Calculated properties

We ran DFT (PBE) on 2H-Si$_{0.5}$Ge$_{0.5}$ and found that its crystal density is 3.788 g/cm³, its mean nearest-neighbour distance is 2.425 Å, its a is 3.953 Å, its unit-cell edge length c is 6.526 Å and its shortest Si–X distance (X any atom) is 2.425 Å.
When HfNb$_{3}$C$_{2}$N$_{2}$ (No. 187) (keeping the TiNb$_{3}$C$_{2}$N$_{2}$ lattice) is calculated with DFT (PBE), the DOS near E$_{F}$ (about ±0.2 eV) is 0.331 states/eV per atom, the isotropic shear modulus μ (Hill approximation) is 168.8 GPa, the aggregate Young's modulus Y (VRH) is 436.1 GPa, the C11 is 619.4 GPa, the C12 is 222.2 GPa and the C13 is 196.0 GPa.
When calcium nitride hydride (No. 164) is calculated with HSE06@PBE, the calculated smallest direct gap is 2.928 eV.
We ran r2SCAN+rVV10 on Ge$_{5}$C$_{7}$ (No. 156) (2 GPa) and found that its average volume per atom is 11.2 A^3/atom.
When Co$_{3}$NiSi$_{8}$ (No. 65) is calculated with PW91, the DOS near E$_{F}$ (about ±0.4 eV) is 0.258 states/eV per atom.
When a 2D form of ordered Sn$_{0.5}$Ge$_{0.5}$S$_{2}$ is calculated with DFT-LDA, the ionization potential (IP) is 6.97 eV.
We ran hybrid DFT (HSE06) on a sheet of InSe (+1% uniaxial strain along a shortest lattice vector) and found that its calculated smallest direct gap is 2.815 eV.
We ran DFT (PBE) on Mo$_{3}$FeN$_{4}$ (No. 10) (+3% strain along the [010] axis, no transverse cell relaxation) and found that its DOS near E$_{F}$ (about ±0.2 eV) is 0.608 states/eV per atom, its spin polarization near the Fermi level is 0.42 %, its highest spin moment of any atom is 2.663 Bohr magnetons, its strain energy is 12.80 meV/atom and its applied uniaxial stress (σ > 0 for tension) is 13.61 GPa.
We ran DFT (PBEsol) on anatase-type ZrO2 (I41/amd) (on the lattice of SnO2) (remark: without LO-TO splitting) and found that its highest phonon wavenumber at q = 0 (without LO–TO splitting) is 627 cm-1. Measurements on unstrained ZrO2 (monoclinic, P21/c) find a highest zone-centre phonon of 757 cm⁻¹ (highest Raman-active mode, Raman spectroscopy).
We ran DFT (r2SCAN) on ZrAl (No. 123) (-1.6% strain applied along the [001] axis) and found that its average lateral strain is 0.510 %.
When β-chromium(III) phosphate (-1.5% (001) biaxial strain) is calculated with MACE-MPA-0 (machine-learned potential) (remark: not the ground state), the average volume per atom is 10.6 A^3/atom. In experiments on unstrained CrPO4 (Imma), the volume is 11.74 Å³/atom (diffraction).
We ran Stillinger-Weber (force field) on HgZn5Se6 (Pm) (+1% biaxial strain in the (001) plane) and found that its strain energy is 1.798 meV/atom and its average in-plane stress (tensile positive) is 1.228 GPa.
When ordered AlP$_{0.5}$As$_{0.5}$ (No. 156) is calculated with DFT (PBE), the conduction-band effective mass is 0.41 m_e.
When body-centered cubic niobium metal is calculated with DFT (PBE), the average volume per atom is 18.2 A^3/atom. In the lab, it shows a volume of 18.07 Å³/atom (diffraction).
We ran DFT (PBEsol) on cadmium thiogallate (No. 227) and found that its conduction-band effective mass is 0.11 m_e. In experiments on CdGa2S4 (I-4), the electron mass is 0.19 m_e (single crystal, in the basal plane, 10 K, analysis of measured exciton spectra).
We ran PET-OMat-S (machine-learned potential) on Fe$_{2}$CoPd (No. 65) and found that its enthalpy of formation is 0.01 eV per atom.